Simulation summary

When ordered Mg0.5Zn0.5O (space group P3m1, no. 156) (-3.6% biaxial strain in the (0001) plane, other dimensions held) is calculated with AM05, the direction-averaged hole mass mh (harmonic mean) is 0.865 m0, the elastic strain energy is 32.02 meV per atom and the average in-plane stress (σxx + σyy)/2 (tensile > 0) is -12.37 GPa.

We ran DFT-PBEsol on ordered In1.5Ga0.5O3 (space group R3, no. 146) (-1.6% biaxial strain in the (0001) plane) (remark: doubtful) and found that its direction-averaged hole mass mh (harmonic mean) is 1.498 m0.

We ran DFT-PBEsol on MgZnSi2O6 (space group R3) (+0.5% biaxial strain in the (10-10) plane) (remark: doubtful) and found that its direction-averaged hole mass mh (harmonic mean) is 2.190 m0.

We ran DFT (LDA) on Cd2SeSO8 (space group Amm2) and found that its direction-averaged hole mass mh (harmonic mean) is 1.518 m0.

We ran DFT-PBE on ordered Na0.5Li0.5BiO3 (space group R32, no. 155) (remark: doubtful) and found that its direction-averaged hole mass mh (harmonic mean) is 3.639 m0.

When Ba3AlPO7 (space group P63mc, no. 186) is calculated with DFT-PBE, the direction-averaged hole mass mh (harmonic mean) is 1.390 m0.

When Sc4Al3N7 (space group Immm, no. 71) (-2.4% biaxial strain in the (001) plane) is calculated with DFT-PBEsol (remark: doubtful: the gap is so narrow that the bands may be inverted), the direction-averaged hole mass mh (harmonic mean) is 0.417 m0.

When ordered In0.5GaAl0.5O3 (space group Cm, no. 8) (-2% uniaxial strain along [001]) is calculated with DFT-PBE (remark: doubtful), the direction-averaged hole mass mh (harmonic mean) is 3.089 m0.

When HfPtS4 (space group P2/m, no. 10) is calculated with LDA (VWN), the direction-averaged hole mass mh (harmonic mean) is 0.559 m0.

When MgSnSiO5 (space group Amm2) (+2.4% uniaxial strain along [001]) is calculated with DFT-PBE (remark: doubtful), the direction-averaged hole mass mh (harmonic mean) is 2.866 m0.

We ran DFT-PBEsol on KLaInTaO6 (space group P4mm, no. 99) (remark: doubtful) and found that its direction-averaged hole mass mh (harmonic mean) is 1.506 m0.

We ran rSCAN on GeSSe (space group P3m1, no. 156) (remark: doubtful: the gap is so narrow that the bands may be inverted) and found that its direction-averaged hole mass mh (harmonic mean) is 0.511 m0.

We ran PBE+D3(BJ) on ordered AlSe0.75S0.25 (space group P3m1, no. 156) and found that its direction-averaged hole mass mh (harmonic mean) is 0.456 m0, its arithmetic mean of the Voigt and Reuss shear moduli is 19.08 GPa, its Hill-averaged Young's modulus is 47.64 GPa, its single-crystal elastic constant C11 is 96.97 GPa and its single-crystal elastic constant C12 is 26.35 GPa.

When CsPbBr3 (Pnma) is measured, the hole mass is 0.26 m_e (angle-resolved photoelectron spectroscopy). When cubic CsPbBr3 is calculated with DFT-PBEsol, the direction-averaged hole mass mh (harmonic mean) is 0.136 m0.

When Pb3Sn3WO12 (space group R3) is calculated with DFT (LDA), the direction-averaged hole mass mh (harmonic mean) is 2.988 m0.

We ran GLLB-SC on MgZn3O4 (space group P3m1) (+1.6% biaxial strain in the (0001) plane, other dimensions held) and found that its direction-averaged hole mass mh (harmonic mean) is 0.956 m0.

As measured, ZnO (wurtzite, P63mc) has a hole mass of 0.59 m_e. We ran r²SCAN+D3(BJ) on ZnO (space group R-3m, no. 166) (remark: doubtful) and found that its direction-averaged hole mass mh (harmonic mean) is 0.779 m0.

We ran DFT (LDA) on Sr2ZrSnO6 (space group I4/m, no. 87) (remark: doubtful) and found that its direction-averaged hole mass mh (harmonic mean) is 2.422 m0.

When InGaS2 (space group P-3m1) is calculated with PBE+D3, the direction-averaged hole mass mh (harmonic mean) is 0.321 m0.

When rock-salt SrTe (space group Fm-3m) is calculated with DFT-PBE, the direction-averaged hole mass mh (harmonic mean) is 0.353 m0.

When La4O4SSe (space group P2/m, no. 10) (+2.4% biaxial strain in the (001) plane) is calculated with DFT-PBEsol, the direction-averaged hole mass mh (harmonic mean) is 1.048 m0, the elastic strain energy is 11.22 meV per atom and the average in-plane stress (σxx + σyy)/2 (tensile > 0) is 3.808 GPa.

We ran DFT-PBEsol on CsMnI3 (space group P63/mmc, no. 194) (remark: doubtful) and found that its direction-averaged hole mass mh (harmonic mean) is 1.481 m0.

When HgMgC2O6 (space group R-3) is calculated with DFT-PBE (remark: doubtful), the direction-averaged hole mass mh (harmonic mean) is 2.576 m0.

We ran DFT-PBE on a sheet of In2SeS (+1.5% biaxial strain in its plane) and found that its direction-averaged hole mass mh (harmonic mean) is 3.750 m0, its elastic strain energy is 3.312 meV per atom and its average in-plane stress σ2D (+ tensile, − compressive) is 0.956 N/m.

When ordered Si2.5Ge0.5N4 (space group Cc, no. 9) (+4.5% shear strain between [001] and [010]) is calculated with PBE+D3(BJ) (remark: doubtful), the direction-averaged hole mass mh (harmonic mean) is 1.417 m0.

When an atomically thin sheet of InS (+1.5% uniaxial strain in its plane, at right angles to a shortest lattice vector, other dimensions held) is calculated with TPSS (remark: doubtful), the direction-averaged hole mass mh (harmonic mean) is 3.281 m0.

When ordered Ca0.5Sr0.5SnO3 (space group P4/mmm, no. 123) is calculated with DFT-PBEsol (remark: doubtful), the direction-averaged hole mass mh (harmonic mean) is 0.989 m0.

When CsSnI2Br (space group Imma, no. 74) (Imma order) is calculated with DFT-r2SCAN, the direction-averaged hole mass mh (harmonic mean) is 0.049 m0 and the relative energy vs. P4/mmm ordering is 3.608 meV per atom.

When ordered Sn0.2Ge0.8S0.2Te0.8 (space group R3m, no. 160) (+1.5% biaxial strain in the (11-20) plane, other dimensions held) is calculated with rev-vdW-DF2 (remark: doubtful), the direction-averaged hole mass mh (harmonic mean) is 0.237 m0.

When InGa4BN6 (space group P3m1, no. 156) is calculated with DFT (LDA), the direction-averaged hole mass mh (harmonic mean) is 0.578 m0.

When LiBeAs (space group P4/nmm) (+2% uniaxial strain along [100], other dimensions held) is calculated with DFT (LDA), the direction-averaged hole mass mh (harmonic mean) is 0.289 m0, the elastic strain energy is 2.636 meV per atom and the uniaxial tensile stress (negative in compression) is 3.118 GPa.

We ran LAK on MgCd2SnO4 (space group Amm2, no. 38) (+2% uniaxial strain along [010]) and found that its direction-averaged hole mass mh (harmonic mean) is 0.724 m0.